PBEsol run on Ni8Co3 (space group C2/m) finished: net magnetization = 0.92 Bohr magnetons per atom
r2SCAN+U run on Ti5Fe7O18 (space group P1) finished: net magnetization = 0.67 Bohr magnetons per atom
r²SCAN run on FeV (space group Fd-3m) finished: net magnetization = 0.49 Bohr magnetons per atom; vs measured: FeV (Pm-3m): net moment = 0.41 μB/atom (roughly)
HSE06 run on pyrochlore Pt2Nd2O7 (remark: 4f moments left out) finished: net magnetization = 0.00 Bohr magnetons per atom
r2SCAN+rVV10 run on In2Zn2S5 (space group P63mc) finished: net magnetization = 0.00 Bohr magnetons per atom
r2SCAN+rVV10 run on Cu2ZrSc3 (space group Fd-3m) finished: net magnetization = 0.00 Bohr magnetons per atom
r2SCAN+rVV10 run on RhBa (space group Cmcm) finished: net magnetization = 0.00 Bohr magnetons per atom
HSEsol run on Zn4TeSe3 (space group R3m) finished: net magnetization = 0.00 Bohr magnetons per atom
r²SCAN run on AlGdCaO4 (space group I4mm) finished: net magnetization = 0.00 Bohr magnetons per atom
r²SCAN run on Cd3Li8 (space group R-3m) finished: net magnetization = 0.00 Bohr magnetons per atom
r²SCAN run on Mg2RaSb2O8 (space group R-3) finished: net magnetization = 0.00 Bohr magnetons per atom
r2SCAN+rVV10 run on La2SrTe4 (space group I-42d) finished: net magnetization = 0.00 Bohr magnetons per atom
HSE06 run on Er6CsCI12 (space group R-3) (remark: 4f moments left out) finished: net magnetization = 0.00 Bohr magnetons per atom
r²SCAN run on ScNi (space group Pm-3m) finished: net magnetization = 0.00 Bohr magnetons per atom
HSE06+D3 run on GeH4 (space group P212121) finished: net magnetization = 0.00 Bohr magnetons per atom
r2SCANh run on InZn3CuS5 (space group C2221) finished: net magnetization = 0.00 Bohr magnetons per atom